Crystal; Space group; Case; Method; Result; experiment
InMg2AgS4; Pmn21, orthorhombic; temperature: 300; r²SCAN; lattice thermal conductivity along c at 300 K by the Boltzmann equation in r2SCAN 2.47 W/(m K); -
Rh2O3; R-3c; temperature: 300, grain: 20; r²SCAN; lattice thermal conductivity along c at 300 K by the Boltzmann equation in r2SCAN 67.10 W/(m K); -
MgZnS2; Pna21; temperature: 300; r²SCAN; lattice thermal conductivity along c at 300 K by the Boltzmann equation in r2SCAN 13.45 W/(m K); -
spinel Ga2ZnO4; Fd-3m, cubic; temperature: 300; r²SCAN; lattice thermal conductivity along c at 300 K by the Boltzmann equation in r2SCAN 23.80 W/(m K); thermal conductivity = 22.1 W/(m K) (spinel, single crystal, 298 K)
Cd5OS4; I-4; temperature: 300; r2SCAN+rVV10; lattice thermal conductivity along c at 300 K by the Boltzmann equation in r2SCAN 4.24 W/(m K); -
AlSe; R3m, rhombohedral; -; r2SCAN+rVV10; "lattice thermal conductivity along c at 300 K by the Boltzmann equation in r2SCAN 1.92 W/(m K); free path beyond which half of the heat is carried at 300 K by the Boltzmann equation in r2SCAN 96.7 nm; mean lattice thermal conductivity with one isotope of each element at 300 K by the Boltzmann equation in r2SCAN 27.27 W/(m K); share of the heat-carrying phonons' scattering that is by four-phonon collisions at 300 K by the Boltzmann equation in r2SCAN 10.2 %"; -
CaV2O6; C2/m; temperature: 300; r²SCAN; lattice thermal conductivity along c at 300 K by the Boltzmann equation in r2SCAN 3.27 W/(m K); -
Al2GaN3; Cmc21, orthorhombic; temperature: 300, grain: 20; r²SCAN; lattice thermal conductivity along c at 300 K by the Boltzmann equation in r2SCAN 116.85 W/(m K); -
YScSe3; Pnma; temperature: 300; r²SCAN; lattice thermal conductivity along c at 300 K by the Boltzmann equation in r2SCAN 1.63 W/(m K); -
ordered Mg0.75Cd0.25Te; P-43m, cubic; temperature: 300; r2SCAN+rVV10; lattice thermal conductivity along c at 300 K by the Boltzmann equation in r2SCAN 6.62 W/(m K); -
GaMg2AgS4; Pmn21, orthorhombic; temperature: 300; r²SCAN; lattice thermal conductivity along c at 300 K by the Boltzmann equation in r2SCAN 2.80 W/(m K); -
kesterite SnZnAg2Te4; -; -; r²SCAN; lattice thermal conductivity along c at 300 K by the Boltzmann equation in r2SCAN 1.70 W/(m K); -
DyCl3; C2/m; temperature: 300; r2SCAN+rVV10; lattice thermal conductivity along c at 300 K by the Boltzmann equation in r2SCAN 0.57 W/(m K); -
AgTmTe2; P3m1, trigonal; temperature: 300; r²SCAN; lattice thermal conductivity along c at 300 K by the Boltzmann equation in r2SCAN 0.64 W/(m K); -
chalcopyrite CuGaTe2; I-42d; temperature: 300; r2SCAN+rVV10; lattice thermal conductivity along c at 300 K by the Boltzmann equation in r2SCAN 13.16 W/(m K); thermal conductivity = 7.4 W/(m K) (300 K)
Be2MgTe3; Cmc21, orthorhombic; temperature: 300; r2SCAN+rVV10; lattice thermal conductivity along c at 300 K by the Boltzmann equation in r2SCAN 18.48 W/(m K); -
SnIn2ZnO6; Ibca, orthorhombic; temperature: 300; r²SCAN; lattice thermal conductivity along c at 300 K by the Boltzmann equation in r2SCAN 5.55 W/(m K); -
ScBi3S6; P21/m, monoclinic; temperature: 300; r2SCAN+rVV10; lattice thermal conductivity along c at 300 K by the Boltzmann equation in r2SCAN 1.10 W/(m K); -
BeZn3Te4; I-42m, tetragonal; temperature: 300; r2SCAN+rVV10; lattice thermal conductivity along c at 300 K by the Boltzmann equation in r2SCAN 15.14 W/(m K); -
HgMg2Te3; Imm2, orthorhombic; temperature: 300; r²SCAN; lattice thermal conductivity along c at 300 K by the Boltzmann equation in r2SCAN 1.65 W/(m K); -
alpha-GaAgO2; -; temperature: 300; r²SCAN; lattice thermal conductivity along c at 300 K by the Boltzmann equation in r2SCAN 28.84 W/(m K); -
SiSe; P21/c; temperature: 300; r2SCAN+rVV10; lattice thermal conductivity along c at 300 K by the Boltzmann equation in r2SCAN 10.03 W/(m K); -
InScS3; I41/amd, tetragonal; temperature: 300, grain: 50; r²SCAN; "lattice thermal conductivity along c at 300 K by the Boltzmann equation in r2SCAN 3.25 W/(m K); share of the lattice thermal conductivity in r2SCAN at 300 K that is left in grains of 50 nm 39.6 %"; -
Sr-gehlenite (Al2Sr2SiO7); Cmm2, orthorhombic; temperature: 300; r²SCAN; lattice thermal conductivity along c at 300 K by the Boltzmann equation in r2SCAN 3.50 W/(m K); -
ZrZnN2; Pna21, orthorhombic; temperature: 300, grain: 20; r²SCAN; lattice thermal conductivity along c at 300 K by the Boltzmann equation in r2SCAN 16.37 W/(m K); -
ordered Ge0.5Si0.5O2; P3121, trigonal; temperature: 300; r²SCAN; lattice thermal conductivity along c at 300 K by the Boltzmann equation in r2SCAN 9.40 W/(m K); -
ordered Mg0.5Zn0.5O; Pna21, orthorhombic; temperature: 300; r²SCAN; "lattice thermal conductivity along c at 300 K by the Boltzmann equation in r2SCAN 27.99 W/(m K); rise in the lattice thermal conductivity in r2SCAN at 300 K with one isotope of each element 5.6 %"; -
Cd5Se4S; R3m; temperature: 300; r²SCAN; lattice thermal conductivity along c at 300 K by the Boltzmann equation in r2SCAN 6.82 W/(m K); -
Al2Zn2S5; C2, monoclinic; temperature: 300; r²SCAN; lattice thermal conductivity along c at 300 K by the Boltzmann equation in r2SCAN 9.29 W/(m K); -
ordered Ga0.75Al0.25N; Pmn21, orthorhombic; temperature: 300; r²SCAN; lattice thermal conductivity along c at 300 K by the Boltzmann equation in r2SCAN 137.04 W/(m K); -
Al2InN3; P63mc, hexagonal; temperature: 300; r²SCAN; lattice thermal conductivity along c at 300 K by the Boltzmann equation in r2SCAN 50.05 W/(m K); -
ordered Mg0.75Zn0.25Se; Pmn21, orthorhombic; temperature: 300; r2SCAN+rVV10; lattice thermal conductivity along c at 300 K by the Boltzmann equation in r2SCAN 12.04 W/(m K); -